BLYP predicts that perovskite KMgF3 (Pm-3m) has a cell length a of 4.075 Å. In experiments on KMgF3 (Pm-3m), a = 4.01 Å (perovskite, cubic or pseudocubic cell).
revPBE+D3 predicts that L10 FePt has a cell length a of 2.717 Å and a cell parameter along the c axis of 3.624 Å. Measurements on it find a = 2.724, c = 3.72 Å (diffraction).